Task: estimate the GGA-PBEsol result for ZnSb2O6 (space group P42/mnm).
Answer: volume 11.4 Å³ per atom
Experimentally, it has a volume of 11.19 Å³/atom (diffraction).

Task: estimate the PET-OMat-S+D3(BJ) (machine-learned potential) result for an arsenic substitutional on phosphorus (As$_{P}$) in InP (indium(III) phosphide) (site fraction 1/16).
Answer: substitution energy 0.08 eV

Q: What does PET-OMAD-S (machine-learned potential) give for Ga$_{2}$Te$_{3}$ (digallium tritelluride) (space group Cc, monoclinic)?
A: The formation energy is -0.27 eV per atom.
In the lab, Ga2Te3 (F-43m) shows a formation enthalpy of -193 kJ/mol (298 K, calorimetry).

Q: What does DFT-LDA give for PbSn$_{3}$S$_{4}$ (space group Pm$\bar{3}$m, cubic)?
A: The bulk modulus is 68 GPa.

Q: What does RPBE give for the neutral indium self-interstitial (In$_{i}$) in InY$_{2}$N$_{3}$ (space group I4/mmm, tetragonal) (30-atom supercell, referenced to the pure elements) (remark: doubtful: it includes the strain energy of another functional's geometry)?
A: The formation energy is 9.06 eV.

Q: What does GGA-PBEsol give for a neutral missing nickel atom (V$_{Ni}$) in Ni$_{2}$AsSb (space group P$\bar{6}$m2, hexagonal) (supercell of 32 atoms)?
A: The density of states within about 0.4 eV of the Fermi level is 0.600 states/eV per atom.

Task: estimate the LAK result for Ti$_{4}$CN$_{3}$ (space group Pmmm, orthorhombic).
Answer: density of states within about 0.4 eV of the Fermi level 0.340 states/eV per atom

Task: estimate the optB88-vdW result for In5Al3As2Sb6 (space group Pm) (remark: doubtful: it includes the strain energy of another functional's geometry).
Answer: formation energy -0.16 eV per atom